Computed values

Calculations on AgAlOSe [No. 25] (P = 2 GPa) with PBE yield a calculated band gap of 0.00 eV.
With PBE, we obtain for Pt10PbSnSi2 [No. 47] (under +3.6% shear between [100] and [010]) a calculated band gap of 0.00 eV.
Calculations on Rb3GaO3 [No. 12] (at the lattice parameters of K3GaO3) with PBEsol yield a calculated band gap of 2.98 eV.
With HSE06@PBE, we obtain for Li2TaOF5 [No. 144] a calculated band gap of 6.80 eV.
Calculations on B2NP [P3m1] with HSE06 yield a calculated band gap of 1.25 eV.
Calculations on ordered Ge0.25Si0.75 [No. 8] with LDA yield a calculated band gap of 0.48 eV.
Calculations on ZrTi2CrC4 [No. 12] (+1% (001) biaxial strain) with r²SCAN yield a calculated band gap of 0.00 eV.
With SCAN, we obtain for rock-salt zirconium nitride [No. 225] a calculated band gap of 0.00 eV. Experiment gives ZrN (Fm-3m) a band gap of 0 eV (a metal, no gap).
With HSE06@PBE, we obtain for MgZn2O3 [P3m1] (-0.75% biaxial strain in the (0001) plane) a calculated band gap of 2.96 eV. When MgZn2O3 (alloy, P63mc) is measured, the band gap is 3.99 eV (film, optical transmission).
Calculations on HfSSe [No. 156] (P = 2 GPa) with LDA yield a calculated band gap of 0.24 eV.
Calculations on ordered MgTe0.25Se0.75 [No. 160] (-3% (0001) biaxial strain) with HSE06 yield a calculated band gap of 2.19 eV.
Calculations on Se2SiO6 [P21/c] with r²SCAN yield a calculated band gap of 4.71 eV.
With PW91, we obtain for KPb2PF2 [No. 187] (P = 2 GPa) a calculated band gap of 0.43 eV.
Calculations on H2TaNbO6 [R3] with HSE06@PBE yield a calculated band gap of 4.26 eV.
With PBEsol, we obtain for BaSrZr2O6 [Pmm2] (-1% uniaxial strain along [100]) a calculated band gap of 3.26 eV.
Calculations on antiperovskite ZnCo3C with PBE yield a calculated band gap of 0.00 eV.
Calculations on ordered Sn0.125Si0.875 [No. 215] (ε_biax = +1% in the (001) plane, all other strains zero) with HSE06 yield a calculated band gap of 0.76 eV.
Calculations on wurtzite ZnS [P63mc] (-3.6% uniaxial strain along [11-20]) with GW (G0W0 from PBE) yield a calculated band gap of 3.30 eV. Measurements on unstrained ZnS (2H, P63mc) find a band gap of 3.91 eV (2 K, gap at Gamma).
Calculations on ordered Na1.5Li1.5As [No. 156] with HSE06@PBE yield a calculated band gap of 1.30 eV.
Calculations on ordered MoS1.5Te0.5 [No. 44] with LDA yield a calculated band gap of 0.51 eV.
With PBE, we obtain for Ga2AlB3As6 [No. 156] a calculated band gap of 0.00 eV.
Calculations on HgGeN2 [No. 156] with PBEsol yield a calculated band gap of 0.00 eV.
Calculations on ordered Sn0.125Si0.875C [No. 156] with HSE06@PBE yield a calculated band gap of 1.45 eV.
Calculations on HfSnO4 [No. 65] with PBEsol yield a calculated band gap of 2.29 eV.
With r²SCAN, we obtain for HfTaC2 [No. 123] (P = 10 GPa) a calculated band gap of 0.00 eV.
Calculations on ordered Ga0.75Al0.25Sb [No. 25] (+1.5% strain applied along the [010] axis) with HSE06@PBE yield a calculated band gap of 0.78 eV.
With HSE06@PBE, we obtain for ordered In0.5Al0.5N [No. 187] (P = 8 GPa) a calculated band gap of 1.93 eV. Experimentally, In0.5Al0.5N (alloy, wurtzite, P63mc) has an optical gap of 2.56 eV (film, sputtered on sapphire, degenerate n-type 10^20-10^21 cm-3, Burstein-Moss shifted).
Calculations on PdCo2 [No. 164] with PW91 yield a calculated band gap of 0.00 eV.
With r²SCAN, we obtain for Ba2ScTaO6 [No. 25] (uniaxial [100] strain of +3%, laterally clamped) a calculated band gap of 1.74 eV. In the lab, unstrained Ba2ScTaO6 (Fm-3m) shows a band gap of 4.66 eV (powder, diffuse reflectance).
Calculations on Bi6Te5Se [No. 156] (-2% strain applied along the [1-100] axis) with HSE06@PBE (remark: doubtful: the k-points may have missed a band edge, or a crossing of bands) yield a calculated band gap of 0.24 eV.
With PBE0, we obtain for ScInO3 [R32] (-1% biaxial strain in the (0001) plane) a calculated band gap of 5.34 eV.
Calculations on ordered GaTe0.25Se0.25S0.5 [No. 156] with PBE0 yield a calculated band gap of 1.76 eV.